According to optPBE-vdW, Ca₆Pt₅Au [Immm, no. 71] (remark: doubtful: it includes the strain energy of another functional's geometry) has a formation energy of -0.98 eV per atom.
At the PBEsol level, a (100) film of HfPt2Cu (about 8 Å thick ({110} on the underlying tetragonal axes), with Ag for the outermost Cu) shows a work function of 4.69 eV.
According to MACE-MPA-0 (machine-learned potential), MnZn₄Ga₈ [Immm, no. 71] has a volume of 16.6 Å³ per atom.
According to HSE06, the point defect Vac(Ga)⁰ (site 2 of 3) in Mg₂AgGa₈ [P4/mmm, no. 123] (periodic cell with 33 atoms) has a density of states within about 0.4 eV of the Fermi level of 0.318 states/eV per atom.
According to PBEsol+DMFT, the (010) surface of TlNi3O6 [C2/m] (4.2 Å film) has a largest lasting moment of a d shell in the paramagnet of 0.810 μB, a largest instantaneous moment of a d shell of 1.383 μB and a mass enhancement of the quasiparticles of 1.878.
According to MS0, CrRu₅Si₄ [P4/mmm, no. 123] (remark: not the ground state; doubtful: it includes the strain energy of another functional's geometry) has a formation energy of -0.49 eV per atom.
At the HSE06 level, Zn₂PbGeAs₄ [C2, no. 5] shows a calculated band gap of 0.42 eV.
At the r2SCAN+D4 level, In₃Se₂ (101̄1) [R3̄m, no. 166] (t_film = 10.5 Å) shows a density of states within about 0.2 eV of the Fermi level of 0.222 states/eV per atom.
According to r²SCAN, the point defect P(S) in Cd₃STe₂ [Imm2, no. 44] (1-in-5 replacement) has a substitution energy of 2.19 eV.
At the PBEsol level, the point defect Vac(O)⁰ (next to 2 Cu and 1 Hf) in CuInHfO₄ [Pmc2₁, no. 26] (periodic cell with 28 atoms) shows a density of states within about 0.4 eV of the Fermi level of 0.201 states/eV per atom.
According to optB86b-vdW, Rh₈Cu [I4/mmm, no. 139] (remark: doubtful: it includes the strain energy of another functional's geometry) has a formation energy of 0.06 eV per atom.
According to rVV10, BiIO₄ [Pca2₁, no. 29] has a formation energy of -0.99 eV per atom.
At the PBEsol level, Ag2B2SSe3 [P1] shows a median energy of the optical transitions of 4.720 eV.
At the SCAN+rVV10 level, ordered Cs₀.₂Rb₀.₈Br [Immm, no. 71] shows a calculated band gap of 4.68 eV.
At the MACE-MPA-0+D3(BJ) (machine-learned potential) level, zinc blende scandium nitride shows a volume of 14.4 Å³ per atom. In experiments on ScN (Fm-3m), the volume is 10.94 Å³/atom (diffraction).
At the r²SCAN level, Y substituting for La in NaCaLaF6 [P3] (1 in 6) shows a lattice constant a of 6.041 Å, a lattice constant c of 3.722 Å, a mean distance from the doped site to its 9 nearest neighbours of 2.336 Å and a change in volume per atom of -1.446 %.
According to HSE06, the point defect Bi(Sn) in a sheet of SnTeS₄ (1-in-12 replacement) has an electron affinity of 6.31 eV.
According to r²SCAN, Ti₂Mn₃Si [P6₃/mmc, no. 194] has an elastic constant C33 of 390.5 GPa, an elastic constant C44 of 97.74 GPa, a Poisson's ratio (Hill average) of 0.287, a longitudinal speed of sound in a polycrystal of 7.666 km/s, a transverse speed of sound in a polycrystal of 4.190 km/s and an elastic Debye temperature of 598.7 K.
At the HSE06 level, Ir₄CuGa₃ (100) [I4/mmm, no. 139] (t_film = 6.4 Å) shows a work function of 4.93 eV.
According to r2SCAN+SOC, the point defect Vac(P)⁰ in Ca₄SnP [P4/mmm, no. 123] (periodic cell with 24 atoms) has a density of states within about 0.4 eV of the Fermi level of 0.420 states/eV per atom.
At the r2SCAN+rVV10 level, the point defect N(C)⁰ (site 2 of 2) in Nb₅C₄N [R3̄m, no. 166] (periodic cell with 40 atoms) shows a density of states within about 0.4 eV of the Fermi level of 0.373 states/eV per atom.
At the SOGGA level, the point defect Zn(Ag) (3-fold site) in Ag₂BiO₃ [Pnn2, no. 34] (1-in-8 replacement) (remark: doubtful: it includes the strain energy of another functional's geometry) shows a substitution energy of -1.84 eV.
According to LDA, the point defect Cu(Rh) in Ir₃Rh₂ [I4/mmm, no. 139] (1-in-10 replacement) has a density of states within about 0.4 eV of the Fermi level of 1.110 states/eV per atom.
According to SCAN+rVV10, the (010) surface of CdHgZnSe3 [Cm] (4.2 Å film) has a calculated band gap of 1.95 eV.